Simulation summary

K6Mn3Br14 (P3) | r2SCAN+U+rVV10 | magnetisation: 0.20 T
ordered Cs1.5Na0.5US3 (#12) | r2SCAN+rVV10 | magnetisation: 0.13 T | spin polarisation at Fermi level: 100 %
NiCoPd2Te6 (R3) | r2SCAN meta-GGA | magnetisation: 0.077 T | spin polarisation at Fermi level: -8 %
monoclinic ordered Cs$_{1.5}$Li$_{0.5}$PuS$_{3}$ (C2/m, no. 12) | r2SCAN+rVV10 | magnetisation: 0.27 T
trigonal NiIr$_{2}$O$_{6}$ (P321, no. 150) | r2SCAN+U | magnetisation: 0.22 T | spin polarisation at Fermi level: 12 %
orthorhombic VRhIrZn (Pmm2, no. 25) | r2SCAN meta-GGA | magnetisation: 0.20 T | spin polarisation at Fermi level: 17 %
beta-V$_{2}$O(PO$_{4}$) (I4$_{1}$/amd, no. 141) | r2SCAN+U | magnetisation: 0.65 T | spin polarisation at Fermi level: 100 %; vs observed: VP0.5O2.5 (alloy, C2/c): saturation moment per atom 0.0775 μB (2 K, magnetisation)
hexagonal BaIr$_{3}$Zn$_{2}$ (P6/mmm, no. 191) | r2SCAN meta-GGA | magnetisation: 0.082 T | spin polarisation at Fermi level: -57 %